First-principles data

formula  space group  system  functional  computed bandgap energy [eV]  experiment
Cd2NF  Fd-3m  on the lattice of Ca2NF  HSE  0.00  unstrained Cd2NF (alloy, Fm-3m): optical gap = 2.48 eV (298 K, UV-vis diffuse reflectance)
sinoite (disilicon dinitride oxide)  -  +3.6% shear strain between [100] and [001]  DFT-LDA  5.14  -